{"formula": "vacancy-ordered double perovskite Cs2SnCl6", "sg": "Fm-3m", "xc": "DFT (PBEsol)", "cell length a [Å]": 10.35, "density [g cm⁻³]": 3.580, "average distance from each atom to its closest neighbor [Å]": 2.720, "average nearest-neighbor distance around Cs (CN = 12) [Å]": 3.661, "experiment": "a = 10.37 Å (K2PtCl6 type (J1_1))"}
{"formula": "(11-20) 2H-GeSi surface", "case": "slab thickness 7.9 Å, H-passivated", "xc": "HSE06@PBE", "EA [eV]": 2.8}
{"formula": "(10-10) MoN2Ti surface", "sg": "P-3m1, #164", "case": "4.9 Å thick film", "xc": "DFT (PBE)", "remark": "doubtful: it includes the strain energy of another functional's geometry", "E_surf [J/m²]": 1.9}
{"formula": "GeN4Si2", "sg": "Pm, #6", "case": "substitutional Sn on the Si site (Sn_Si) (site 4 of 4), substitution level 1/8", "xc": "DFT (r2SCAN)", "remark": "doubtful: it includes the strain energy of another functional's geometry", "substitution energy E_sub [eV]": 4.1}
{"formula": "(100) O4TiV surface", "sg": "P-421m, #113", "case": "9.1 Å thick film", "xc": "WC", "magnetic moment per atom [μ_B/atom]": 0.2}
{"formula": "LiZrTa", "sg": "P63/mmc", "case": "(10-10) surface, 8.2 Å film", "xc": "DFT (PBE)", "work function Φ [eV]": 3.5}
{"formula": "YSn3", "sg": "Pm-3m", "case": "(111) surface, 5.3 Å film", "xc": "DFT (PBEsol)", "work function Φ [eV]": 4.0}
{"formula": "SeTeW", "sg": "P-3m1, #164", "xc": "PBE+D3(BJ)", "V/N [Å^3/atom]": 22}
{"formula": "HfZrS4", "sg": "P-3m1", "case": "Nb substituting for Zr, 1 in 9", "xc": "PBE+D3(BJ)", "remark": "doubtful", "total spin moment per cell [μ_B]": 0.998}
{"formula": "BaCaO6Ru2", "sg": "Fm-3m, #225", "xc": "DFT (r2SCAN)", "magnetic moment per atom [μ_B/atom]": 0.4}
{"formula": "antimony phosphate (SbPO4)", "sg": "P21/m, #11", "case": "substitutional Sn on the P site (Sn_P), substitution level 1/4", "xc": "PBE+D3(BJ)", "cell length a [Å]": 4.786, "lattice constant b [Å]": 6.897, "lattice parameter c [Å]": 5.177, "average nearest-neighbor distance at the 4-coordinate dopant site [Å]": 1.992, "relative change in volume per atom [%]": 4.554}
{"formula": "GeSnI4", "case": "sheet", "xc": "rSCAN", "EA [eV]": 4.0}
{"formula": "delafossite PdCoO2", "sg": "R-3m", "case": "(11-20) surface, 7.0 Å film", "xc": "DFT (PBEsol)", "work function Φ [eV]": 4.6, "experiment": "PdCoO2 (R-3m): work function 7.8 eV (single crystal, (0001) face, scanning tunnelling microscopy)"}
{"formula": "Sr-122 (SrFe2As2)", "sg": "I4/mmm, #139", "xc": "BLYP", "remark": "doubtful", "density of states N(E) averaged over approximately EF ± 0.4 eV [states/eV per atom]": 0.748}
{"formula": "CoMn2NiSb2", "sg": "R3m, #160", "case": "substitutional Bi on the Sb site (Bi_Sb) (next to 3 Co and 1 Ni), substitution level 1/8", "xc": "DFT (PBEsol)", "cell length a [Å]": 4.087, "lattice parameter c [Å]": 20.10, "average nearest-neighbor distance at the 4-coordinate dopant site [Å]": 2.561, "relative change in volume per atom [%]": 1.086}
{"formula": "Cd4HgSSe5Zn", "sg": "P1, #1", "xc": "DFT (PBE)", "electron band mass [m_0]": 0.05}